trigonal Ti2MoN3 (P-3m1) by PBEsol → electronic DOS in a window of about ±0.2 eV centered on the Fermi energy 0.507 states/eV per atom
bcc bismuth by RPBE → electronic DOS in a window of about ±0.2 eV centered on the Fermi energy 0.642 states/eV per atom, average Fermi velocity 13.77 10⁵ m/s
orthorhombic Na2ZnGe (Cmcm), +3.6% shear strain between [010] and [100] by WC (remark: doubtful) → electronic DOS in a window of about ±0.2 eV centered on the Fermi energy 0.088 states/eV per atom
cubic NiPt (Pm-3m) by LAK → electronic DOS in a window of about ±0.2 eV centered on the Fermi energy 1.486 states/eV per atom, average Fermi velocity 3.581 10⁵ m/s
As (Cmce) by PBE+D3(BJ) → electronic DOS in a window of about ±0.2 eV centered on the Fermi energy 0.077 states/eV per atom, arithmetic mean of the Voigt and Reuss shear moduli 21.11 GPa, Hill Young's modulus E_H 53.15 GPa, isotropic Poisson ratio (VRH) 0.259; vs experiment: As (R-3m): Young's modulus 75.8 GPa
hexagonal CoNbSe4 (P-6m2), -1.5% biaxial strain in the (0001) plane by vdW-DF-C09 → electronic DOS in a window of about ±0.2 eV centered on the Fermi energy 0.752 states/eV per atom, strain energy per atom 5.070 meV/atom, average in-plane stress (tensile positive) -2.974 GPa
alpha-cobalt (P6_3/mmc) by PBEsol → electronic DOS in a window of about ±0.2 eV centered on the Fermi energy 0.829 states/eV per atom, spin polarization near the Fermi level -63.33 %, maximum local spin moment 1.655 Bohr magnetons; vs experiment: ordered moment 1.71 μB (powder, for Co)
monoclinic ordered Hf0.5Zr1.5CN (Cm), -4.5% biaxial strain in the (001) plane by rSCAN (remark: doubtful: the k-mesh, or the interpolation on it, may be too coarse) → electronic DOS in a window of about ±0.2 eV centered on the Fermi energy 0.234 states/eV per atom
cubic MgIn3 (Pm-3m), on the lattice of NaIn3 by PBEsol → electronic DOS in a window of about ±0.2 eV centered on the Fermi energy 0.397 states/eV per atom, arithmetic mean of the Voigt and Reuss shear moduli 8.12 GPa, Hill Young's modulus E_H 22.81 GPa, elastic stiffness constant C11 48.24 GPa, elastic stiffness constant C12 35.62 GPa, elastic stiffness constant C44 9.61 GPa
trigonal ScGe2GaTe5 (P3m1) by PBEsol → electronic DOS in a window of about ±0.2 eV centered on the Fermi energy 0.401 states/eV per atom
B2 iron rhodium, -1.5% biaxial strain in the (001) plane by PBEsol → electronic DOS in a window of about ±0.2 eV centered on the Fermi energy 1.044 states/eV per atom, average Fermi velocity 3.024 10⁵ m/s, spin polarization near the Fermi level -70.43 %, maximum local spin moment 3.119 Bohr magnetons, strain energy per atom 4.353 meV/atom, average in-plane stress (tensile positive) -3.291 GPa; vs experiment: unstrained FeRh (Pm-3m): ordered moment 3.3 μB (for Fe, neutron diffraction)
orthorhombic VWC2 (Pmm2), -3% biaxial strain in the (001) plane by r2SCAN → electronic DOS in a window of about ±0.2 eV centered on the Fermi energy 0.631 states/eV per atom, average Fermi velocity 3.228 10⁵ m/s, strain energy per atom 44.83 meV/atom, average in-plane stress (tensile positive) -25.33 GPa
tetragonal ordered Ba0.5Ca0.5FeO3 (P4/mmm) by PBE → electronic DOS in a window of about ±0.2 eV centered on the Fermi energy 0.227 states/eV per atom, spin polarization near the Fermi level -25.97 %, maximum local spin moment 2.959 Bohr magnetons
Ru3Te5Se (Cm) by PBE (remark: doubtful) → electronic DOS in a window of about ±0.2 eV centered on the Fermi energy 0.229 states/eV per atom
rhombohedral NiAl4 (R-3m) by PBEsol → electronic DOS in a window of about ±0.2 eV centered on the Fermi energy 0.386 states/eV per atom
monoclinic HfMo3N4 (C2/m) by LDA → electronic DOS in a window of about ±0.2 eV centered on the Fermi energy 0.377 states/eV per atom